First-principles data

According to HSE06, Mn$_{2}$F$_{5}$ (space group No. 2) has an energy of formation of -2.81 eV per atom. At the r2SCAN level, Ti$_{3}$CrCo$_{4}$GeSi$_{3}$ (space group No. 6) shows a shear modulus of 108 GPa and a Young's modulus of 267 GPa. According to r2SCAN+rVV10, NbRuS4 (space group C2/m) has a volume of 19.0 Å³ per atom. At the PBEsol+DMFT at 600 K with a fixed double counting, paramagnetic level, Ca$_{4}$Y$_{2}$Mn$_{3}$Al$_{9}$ (space group No. 12) shows a paramagnet's gap by DMFT of 0.0 eV, a largest instantaneous local moment along one axis by DMFT of 3.55 μB and a paramagnet's largest lasting local moment along one axis by DMFT of 3.39 μB. At the r2SCAN level, the (111) surface of Gd2Hf2O7 (space group Fd-3m) (remark: may be polar) shows a surface energy of 1.62 J/m². At the r2SCAN level, SrCoPd (space group P4mm) shows a density of 6.86 g/cm³, an energy above competing phases of 88 meV/atom, a cohesive energy of 3.86 eV/atom and a states at Fermi level of 0.44 per eV per atom. At the r2SCAN level, Y$_{9}$C (space group No. 166) shows a volume of 30.5 Å³ per atom. According to r2SCAN+U, Cu$_{2}$ZnNiO$_{5}$ (space group No. 10) has an energy of formation of -1.02 eV per atom. According to r2SCAN+rVV10, YCuAlP (space group P-4m2) has an energy of formation of -1.02 eV per atom. At the HSE06 level, α-MoO$_{3}$ shows a calculated band gap of 3.28 eV. In the lab, it shows a band gap of 3.2 eV (orthorhombic alpha-MoO3). According to r2SCAN, the (01$\bar{1}$5) CsMg(BF$_{4}$)$_{3}$ surface (space group No. 148) has a surface energy of 0.24 J/m². At the r2SCAN level, Mo$_{4}$C (space group No. 14) shows an energy of formation of 0.06 eV per atom. At the r2SCAN level, K$_{3}$OsNb$_{2}$O$_{6}$(BO$_{3}$)$_{2}$ (space group No. 25) shows a bulk modulus of 161 GPa. According to r2SCAN, Mg$_{3}$W$_{5}$Ag$_{2}$ (space group No. 51) has a volume of 16.9 Å³ per atom. According to PBEsol, Y$_{2}$Co$_{2}$Pd (space group No. 139) has a largest atomic moment of 1.38 μB, a magnetisation of 0.00 T, a size of the spin polarisation at Fermi level of 0.00 % and a lead of parallel spins over the best other order of -5 meV per magnetic atom. At the r2SCAN+DMFT at 600 K with a fixed double counting level, Fe$_{2}$RuPd (space group No. 225) (double counting: fixed, bands: r2scan, kelvin: 600) shows a magnetic ions' share of the states at the poorer edge of the gap by DMFT, taken as 0 if there is no gap or a wide band sets it of 0.00 % and a mean lasting moment of the Fe atoms by DMFT of 2.57 μB. According to r2SCAN, MnAlB (space group Cmcm) has a calculated band gap of 0.00 eV. According to r2SCAN, the (100) RaCN$_{2}$ surface (space group No. 140) has a surface energy of 0.57 J/m². At the r2SCAN level, Al$_{2}$RhO$_{5}$ (space group No. 15) shows an energy of formation of -2.36 eV per atom. According to r2SCAN, ZnGaN2 (space group R-3m) has an energy of formation of -0.23 eV per atom. According to r2SCAN, Mn$_{2}$Ir (space group No. 65) has a calculated band gap of 0.00 eV. According to r2SCAN, Ru$_{3}$Pt$_{3}$Ga (space group No. 1) has a volume of 14.6 Å³ per atom. According to HSE06, HgSnAs$_{2}$ (space group No. 166) has a calculated band gap of 0.00 eV. According to HSE06, La$_{2}$Th$_{4}$O$_{11}$ (space group No. 8) has a bulk modulus in HSE06 of 162 GPa, a shear modulus in HSE06 of 75 GPa and a Young's modulus in HSE06 of 194 GPa.